Calculated properties

[rMS-RPBEl] PdCuAl2 in P4/mmm: D(E) averaged from about 0.4 eV below to about 0.4 eV above EF = 0.206 states/eV per atom
[rMS-RPBEl] Rb2LiAs in Cmcm, (010)-oriented surface, 8.2 Å film: conduction band minimum below the vacuum level = 0.98 eV
[TASK] KClF6 in R-3, (11-20)-oriented surface, 7.5 Å film: ionization potential (IP) = 8.43 eV
[r²SCAN] Cs2VF4 in I4/mmm (remark: not the ground state): formation energy from the elements = -3.04 eV/atom
[HSE06] MnAlSi in P4/nmm, (001)-oriented surface, 17.1 Å film (remark: doubtful: it includes the strain energy of another functional's geometry): surface energy = 1.33 J m⁻²
[LDA] Pb2SSe in I41/amd, (001)-oriented surface, 9.0 Å film: calculated bandgap = 0.62 eV; vs measured: bulk PbS0.5Se0.5 (alloy, Fm-3m): band gap = 0.33 eV (300 K)
[r2SCAN+D3(BJ)] In2Ga3N5 in I-4m2, neutral Ga self-interstitial, 50-atom cell, from the pure elements: E_f = 5.82 eV
[vdW-DF2] SnZrNb2S8 in P3m1, Al substituting for Sn, 1 in 4 (remark: doubtful: it includes the strain energy of another functional's geometry): ΔE_sub = -1.67 eV
[r²SCAN] InGa5Al2N8 in P-4m2, S on the N site (next to 1 Al and 3 Ga), 1 in 16 (remark: doubtful): ΔE_sub = 2.01 eV
[PBEsol] Ca2Pd2Au3 in C2/m: compression modulus = 95 GPa
[r2SCAN+rVV10] Mo2CoAl9 in P1, neutral vacant Al site (site 1 of 5), 36-atom cell: D(E) averaged from about 0.4 eV below to about 0.4 eV above EF = 0.471 states/eV per atom
[vdW-DF] Al2Ge2O7 in P21/m, In substituting for Ge (site 1 of 2), 1 in 8 (remark: doubtful: it includes the strain energy of another functional's geometry): ΔE_sub = 1.92 eV
[r²SCAN] Cu2AlGaTe4 in C2: average volume per atom = 27.4 Å³ per atom
[HLE17] Au6Sn3Bi in Cmc21, (100)-oriented surface, 9.3 Å film: calculated bandgap = 0.00 eV
[LDA] KAuCl2 in C2/m, (100) surface, 16.3 Å film (remark: doubtful: it includes the strain energy of another functional's geometry): surface energy = 0.11 J m⁻²
[LDA] Pu2Ni2In in P4/mbm, (100) surface, 14.2 Å film (remark: not the ground state): net spin moment = 2.05 μB per atom
[mBEEF] Mg2LaPt in Cmcm, (010) surface, 10.3 Å film: D(E) averaged from about 0.2 eV below to about 0.2 eV above EF = 0.626 states/eV per atom
[PET-OMat-S (machine-learned potential)] MnRhP in Pnma: polycrystalline shear modulus in the Voigt-Reuss-Hill approximation = 56.59 GPa, Hill-averaged Young's modulus = 153.0 GPa, νH = 0.351, isotropic aggregate VP = 5.575 km s⁻¹, speed of sound (shear waves, polycrystal) = 2.669 km s⁻¹, elastic Debye temperature θD = 378.5 K
[HSE06] Sn3Sb2As in I4/mmm, (100)-oriented surface, 8.5 Å film: work function = 4.92 eV
[LDA] SnGe in P63mc, (10-10)-oriented surface, 7.5 Å film, hydrogen-capped: ionization potential (IP) = 4.64 eV
[HSE06] Ni5Cu3In4 in P3m1, Pd substituting for Cu (next to 5 In and 9 Ni), 1 in 9: D(E) averaged from about 0.4 eV below to about 0.4 eV above EF = 0.371 states/eV per atom
[r²SCAN] Sr2Pt4PdGa3 in P-4m2, neutral Sr vacancy, 30-atom cell: average outward relaxation of the first-neighbor shell around the defect = -0.050 Å, maximum host-atom displacement = 0.334 Å
[HISS] Ti3TaIn2 in P-3m1, (11-20)-oriented surface, 9.3 Å film (remark: doubtful: it includes the strain energy of another functional's geometry): surface energy = 1.95 J m⁻²
[SCAN+rVV10] CsNaCdO2 in C2/c: mh* (harmonic average over directions) = 1.557 mₑ